Calculated properties

Crystal & Space group & Case & Theory & Remark & Result & measured \\
\hline
PdCrO₂ & R3̄m & - & DFT-HSE06 & - & volume 11.2 Å³/atom & - \\
Mn5Si3-type Y₅Si₃ & - & - & B3LYP & - & lattice constant a 8.489 Å; lattice constant c 6.474 Å & a = 8.42 Å \\
kosmochlor (NaCrSi₂O₆) & - & - & SCAN & - & spin moment of Cr 2.38 μB & ordered moment 2.3 μB (for Cr) \\
cubic diantimony trioxide & - & - & RPBE & it relaxed far from the starting structure & volume 28.5 Å³/atom & volume 17.10 Å³/atom (diffraction) \\
thallium lead triiodide & Cmcm & - & LAK & - & volume 44.9 Å³/atom & volume 40.81 Å³/atom (diffraction) \\
nickel(II) niobate & Pbcn & - & HSE06+D3 & D3 may have made this false & net moment 0.22 μB/atom & - \\
A15 vanadium-gallium & - & - & r2SCAN+D4 & - & volume 13.8 Å³/atom & - \\
CABB & Fm3̄m & - & HSEsol & - & highest phonon at Γ with LO-TO splitting 181 cm⁻¹ & - \\
spinel CuRh₂S₄ & Fd3̄m & - & optB88-vdW & - & longitudinal speed of sound 5.32 km/s; transverse speed of sound 2.46 km/s; Debye temperature 319 K & - \\
orthorhombic elemental iodine & - & lattice parameters and atomic positions from r2SCAN+rVV10 & HISS & - & calculated band gap 1.99 eV & band gap 1.35 eV (electrical and photoconductivity measurements) \\
Na₂ZnGe₂S₆ & Cc & - & BLYP & it relaxed far from the starting structure & lattice constant a 7.585 Å; lattice constant b 12.816 Å; lattice constant c 12.223 Å; cell angle β 104.23 degrees & - \\
rock-salt lanthanum monophosphide & Fm3̄m & - & r2SCANh & - & calculated band gap 0.40 eV & - \\
chromium germanium carbide MAX phase & - & - & revTPSS & - & isotropic shear modulus 101 GPa; isotropic Young's modulus 260 GPa; isotropic Poisson's ratio 0.284; elastic constant C11 306 GPa; elastic constant C12 144 GPa; elastic constant C13 136 GPa & shear modulus 80 GPa (ultrasound), Young's modulus 245 GPa, Poisson's ratio 0.29 (ultrasound) \\
wolframite-type MgWO4 & P2/c & - & r2SCANh & - & calculated band gap 4.70 eV & band gap 4.06 eV (wolframite, direct, optical absorption) \\
FeB-type titanium monosilicide & Pnma & - & revPBE+D3 & - & lattice constant a 6.357 Å; lattice constant b 3.578 Å; lattice constant c 4.911 Å & a = 6.55, b = 3.64, c = 4.99 Å (published cell of synthetic TiSi, on the paper's own axes) \\
LiCa₃OsO₆ & R3̄c & - & r2SCAN0 & - & energy of formation -2.53 eV/atom & - \\
VCo₃ & P6₃/mmc & - & optB86b-vdW & - & volume 10.6 Å³/atom & VCo3 (P6/mmm): volume 11.21 Å³/atom (diffraction) \\
beta-sodium ferrite & - & - & r2SCAN+D3 & - & lattice constant a 5.641 Å; lattice constant b 7.053 Å; lattice constant c 5.342 Å & a = 5.672, b = 7.136, c = 5.377 Å (diffraction, on the paper's own axes) \\
skutterudite cobalt triantimonide & - & - & B3LYP & - & elastic constant C33 176 GPa; elastic constant C44 54.5 GPa; elastic constant C66 54.5 GPa & - \\
Ti5Si3 & P63/mcm & - & DFT-HSE06 & - & volume 15.2 Å³/atom & volume 15.57 Å³/atom (diffraction) \\
filled skutterudite LaFe₄Sb₁₂ & - & - & DFT (LDA) & - & volume 21.3 Å³/atom & - \\
rhombohedral caesium germanium chloride & - & - & DFT-PBEsol & - & lattice constant a 7.546 Å; lattice constant c 9.260 Å & - \\
tolbachite (cupric chloride) & C2/m & - & vdW-DF3-opt2 & - & lattice constant a 6.871 Å; lattice constant b 3.294 Å; lattice constant c 6.592 Å; cell angle β 121.05 degrees & a = 6.904, b = 3.3, c = 6.824 Å (298 K, powder X-ray diffraction, on the paper's own axes) \\
hcp Ho & P63/mmc & - & optB86b-vdW & 4f moments left out & spin moment of Ho 0.00 μB & ordered moment 9.5 μB (hexagonal, for Ho, neutron diffraction) \\